Computed values

- orthorhombic HgCuTeI (space group Pmma): r2SCAN+rVV10 formation energy -0.2 eV/atom
- orthorhombic BeNiW2Si2 (space group Cmcm): DFT (r2SCAN) formation energy -0.3 eV/atom
- ScCoP (space group Pnma): DFT (r2SCAN) net magnetic moment 0.3 μB/atom
- trigonal BiSeI (space group P3m1): DFT (r2SCAN) computed least direct gap 1.97 eV, computed band gap with spin-orbit coupling 0.84 eV; vs measured: BiSeI (Pnma): smallest direct gap 1.39 eV (film, room-temperature photoluminescence peak); BiSeI (SbSI type, Pnma): band gap 1.32 eV